DFT results

Q: What does r²SCAN give for interstitial Al in Zr4N5 in C2/m?
A: The change in total magnetic moment of the cell on adding one Al atom is 0.00 Bohr magnetons.

Task: estimate the r²SCAN result for orthorhombic BaIn5Pd2 in Immm.
Answer: average volume per atom 24.5 Å3/atom

Task: estimate the PBE0 result for monoclinic Ba17Ca9O27Pd in Cm.
Answer: crystallographic density D_x 5.45 g/cm^3 and signed distance to the hull of all other phases (positive above) 116 meV per atom

Q: What does r²SCAN give for the (21-30) surface of Cu2AgSn in P63/mmc?
A: The electron work function is 4.53 eV.

Q: What does r²SCAN give for hexagonal C2GaNb4 in P63/mmc?
A: The rigidity modulus is 116 GPa and the modulus of elasticity in tension is 293 GPa.

Task: estimate the the study of a defect (r2SCAN, against HSE06's band edges, with one trapped carrier's self-interaction removed) result for In on Ge's site in Ca2Ge7O16 in P-4b2.
Answer: defect formation energy at mid-gap under the most favorable growth conditions 1.85 eV

Task: estimate the r2SCAN+rVV10 result for tetragonal HgNa2Se4Si in I-42m.
Answer: average volume per atom 23.6 Å3/atom

Q: What does r2SCAN+rVV10 give for the (111) surface of TlAgCdTe3 in Cm?
A: The surface formation energy is 0.40 J/m2.

Q: What does r²SCAN give for monoclinic Ag2HgSe2 in P21/c?
A: The E_form is -0.18 eV atom⁻¹.

Q: What does r²SCAN give for a (211) slab of alpha-La2O6W (remark: perhaps lowered by a distortion)?
A: The surface formation energy is 0.89 J/m2.

Task: estimate the HSE result for monoclinic Mg3Se2Te in Cc.
Answer: theoretical minimum vertical gap between the valence and conduction bands 3.26 eV

Task: estimate the HSE result for melilite-type Ba2Ge2O7Zn.
Answer: theoretical minimum vertical gap between the valence and conduction bands 5.16 eV

Q: What does r2SCAN+rVV10 give for Bi2InTe4 in R-3m?
A: The E_form is -0.28 eV atom⁻¹.

Task: estimate the the study of a defect (r2SCAN+rVV10, against HSE06's band edges) result for interstitial C in InSiTe3 in P-31m.
Answer: defect formation energy at mid-gap under the most favorable growth conditions 3.92 eV and interstitial E_f at E_F = E_g/2 (elemental chemical potential) 3.70 eV

Task: estimate the r²SCAN result for trigonal Ca4O9V2 in P-3c1.
Answer: total magnetic moment per atom 0.00 μB per atom

Task: estimate the r2SCAN+rVV10 result for triclinic ReSeS (rhenium sulfide selenide) in P-1.
Answer: total magnetic moment per atom 0.00 μB per atom

Task: estimate the r²SCAN result for a (331) slab of orthorhombic Fe5Pt in Cmmm.
Answer: electron work function 4.27 eV

Task: estimate the HSE06 with spin-orbit coupling where it matters, at 300 K result for monoclinic ordered MgGeAs1.5P0.5 in C2.
Answer: hole density-of-states effective mass (HSE06) 0.35 m0

Q: What does r²SCAN give for a (111) slab of triclinic Zn2Zr13 in P-1?
A: The surface formation energy is 1.77 J/m2.

Task: estimate the r²SCAN result for hexagonal S4Ta3 in P63/m.
Answer: total magnetic moment per atom 0.00 μB per atom

Task: estimate the r²SCAN result for orthorhombic Fe3Rh3Si2 in Pmmm.
Answer: average volume per atom 12.6 Å3/atom

Q: What does r²SCAN give for a (10-17) slab of rhombohedral Nb4Ru in R-3m?
A: The surface formation energy is 2.74 J/m2.

Q: What does r2SCAN+rVV10 give for tetragonal zinc phosphide?
A: The average volume per atom is 18.1 Å3/atom.
Experiment gives it a volume of 18.59 Å³/atom (diffraction).

Q: What does r²SCAN give for cubic FeMn2Si in F-43m?
A: The rigidity modulus is 100 GPa and the modulus of elasticity in tension is 241 GPa.

Q: What does r²SCAN give for orthorhombic Mg5Pd6Si in Cmmm?
A: The mean energy for a set of vacant lattice sites is 0.97 eV.

Task: estimate the an optimally tuned hybrid with spin-orbit coupling result for zincblende cadmium selenide in F-43m.
Answer: theoretical band gap 1.81 eV
In experiments on CdSe (F-43m), the band gap is 1.7 eV (sphalerite, 300 K, direct).

Task: estimate the r²SCAN result for tetragonal Ni3Ta2 in I4/mmm.
Answer: E_form -0.20 eV atom⁻¹

Q: What does r2SCAN+U give for spinel magnesium chromite?
A: The maximum magnetic moment on an individual atom is 2.44 Bohr magnetons, the saturation magnetic polarisation J_s is 0.00 T and the energetic preference for ferromagnetism over the lowest-lying alternative ordering is -26 meV per magnetic atom.
In experiments on it, the ordered moment is 2.63 μB (for Cr, 4.2 K).

Task: estimate the r2SCAN+rVV10 result for monoclinic ordered In0.5Ga0.5AlO3 in Cm.
Answer: E_form -2.63 eV atom⁻¹

Task: estimate the r²SCAN result for a (100) slab of Ir3Ge7-type molybdenum antimonide.
Answer: electron work function 4.73 eV

Q: What does r²SCAN give for orthorhombic As3CsPd5 in Cmcm?
A: The crystallographic density D_x is 8.25 g/cm^3, the signed distance to the hull of all other phases (positive above) is 23 meV per atom, the cohesive energy per atom is 3.77 eV atom⁻¹ and the DOS at E_F is 0.46 per eV per atom.

Q: What does r²SCAN give for the (100) surface of Mn3Si in Fm-3m?
A: The surface formation energy is 1.74 J/m2.